Simulation summary

crystal, symmetry, system, method, remark, result, expt.
SnMg₃O₄, No. 115, -, HSE06, without LO-TO splitting, highest optical phonon frequency at Γ 625 cm-1, -
TiAg, Pmma, -, PET-OMat-S (machine-learned potential), -, volume 17.3 Å³/atom, TiAg (P4/mmm): volume 17.17 Å³/atom (diffraction)
TiAs₂S₆, No. 146, (0001) in-plane biaxial strain of -1.5%, HSE06+D3, without LO-TO splitting, highest optical phonon frequency at Γ 437 cm-1, -
Sr₃Al₂SnGe, No. 44, -, PBEsol, -, θD^el 282.8 K, -
CaCu₄Sb₂, No. 166, -, r²SCAN+SOC, -, electronic DOS in a window of about ±0.2 eV centered on the Fermi energy 0.249 states/eV per atom, -
Na₂PbCdCl₆, No. 146, "uniaxial [1-100] strain of +1.5%, laterally clamped", HSE12, -, computed bandgap energy 4.88 eV, -
VCr, No. 15, -, r²SCAN, -, lattice parameter a 4.956 Å; cell length b 8.367 Å; cell length c 2.893 Å; density 7.016 g/cm³; average nearest-neighbor distance 2.471 Å; average distance between Cr and its 8 nearest neighbours 2.493 Å, -
Al2S3, Cc, -, PBEsol, -, volume 21.3 Å³/atom, -
Ga2Al2P3As, Pmm2, -, PET-OMat-S (machine-learned potential), -, E_form -0.49 eV atom⁻¹, -
iodine trichloride, No. 2, -, HISS, -, computed minimum direct band gap 3.519 eV, -
Ga₄NAs₃, No. 25, -, PET-OMat-S (machine-learned potential), without LO-TO splitting, highest optical phonon frequency at Γ 510 cm-1, -
Ca₂PdPtH₈, No. 12, -, r²SCAN, -, directionally averaged hole effective mass (harmonic mean) 0.630 m_e; frequency of the highest optical mode at Γ in the computed cell 2165 cm-1; ΔH_mix relative to CaPtH₄ (Immm) and CaPdH₄ (Immm) 0.146 meV per atom, -
WCoRu, No. 44, -, PBEsol, -, E_form 0.10 eV atom⁻¹, -
SnS, P3m1, "+1.5% biaxial strain in the (0001) plane, other dimensions held", HSE06, -, computed minimum direct band gap 1.722 eV, "unstrained SnS (orthorhombic, Pnma): smallest direct gap 1.3 eV"
CdHg₂MgS₄, No. 8, -, r²SCAN, -, CBM effective mass 0.14 m_e, -
ZnGaPS, R3m, -, r²SCAN, -, static dielectric constant 10.1, -